{"compound": "AlNi", "space_group": "C2/m", "method": "PBE", "V/N [Å³/atom]": 13.0, "expt.": "AlNi (Pm-3m): volume 11.96 Å³/atom (diffraction)"}
{"compound": "Hf₂CN", "space_group": "Pmmn, #59", "method": "MACE-MPA-0 (machine-learned potential)", "V/N [Å³/atom]": 12.0}
{"compound": "ZnInGaTe₄", "space_group": "I4̄, #82", "method": "rSCAN", "V/N [Å³/atom]": 32.2}
{"compound": "SrCaF₄", "space_group": "R3̄m, #166", "method": "PBEsol", "V/N [Å³/atom]": 14.6}